Calculated properties

Formula & Symmetry & System & Theory & Remark & Average volume per atom [A^3/atom] & lab value \\
\hline
W$_{3}$Ag & P2/m & uniaxial strain ε = -2% along [010] & EAM (force field) & - & 16.6 & - \\
BaSb$_{2}$ & P2$_{1}$/m & uniaxial strain ε = +2.4% along [001] & DFT-PBE & - & 36.9 & - \\
GaNbO$_{4}$ & I-4m2 & - & DFT-PBEsol & - & 12.2 & GaNbO4 (C2): volume 12.59 Å³/atom (diffraction) \\
fluorite-type Al$_{2}$Cu & - & -3% (001) biaxial strain & PET-OMat-S (machine-learned potential) & - & 15.6 & unstrained Al2Cu (I4/mcm): volume 14.96 Å³/atom (diffraction) \\
PdCo5 & P-6m2 & -2.4% biaxial strain in the (11-20) plane & PET-OMat-S (machine-learned potential) & - & 11.4 & - \\
Hg$_{2}$CrOF$_{5}$ & P3$_{1}$ & - & PBE+U & - & 15.1 & - \\
NaFeNb$_{2}$O$_{6}$ & P4/mmm & at 2.5 gigapascals & PET-OMat-S (machine-learned potential) & - & 12.7 & - \\
ordered Sr$_{0.5}$Ca$_{0.5}$SnO$_{3}$ & P4/mmm & - & rigid-ion Morse (force field) & - & 13.2 & - \\
ordered In$_{0.8}$Ga$_{0.2}$P$_{0.2}$As$_{0.8}$ & R3m & uniaxial strain ε = -1.2% along [0001] & DFT-PBEsol & - & 26.4 & - \\
Al4B4Sb5As3 & P3m1 & - & PET-OMat-S (machine-learned potential) & - & 21.8 & - \\
ordered Ba$_{0.5}$Sr$_{0.5}$CrO$_{3}$ & Fm-3m & - & DFT-PBEsol & - & 11.3 & - \\
LaZn$_{2}$Pt$_{3}$ & Cmmm & uniaxial strain ε = +1.6% along [010] & DFT-PBEsol & - & 17.8 & - \\
Hf$_{2}$ZrNbO$_{8}$ & P-4m2 & uniaxial strain ε = -1.5% along [110] & DFT-r2SCAN & - & 10.9 & - \\
YCrO3 & Pnma & +3% biaxial strain in the (001) plane & PET-OMat-S (machine-learned potential) & not the ground state & 11.8 & - \\
Rh & Fm-3m & at 5 GPa & DFT-r2SCAN & - & 13.5 & Rh (Fm-3m) at ambient pressure: volume 13.75 Å³/atom (diffraction) \\
Co & Fm-3m & - & PET-OMat-S (machine-learned potential) & - & 10.9 & volume 11.13 Å³/atom (diffraction) \\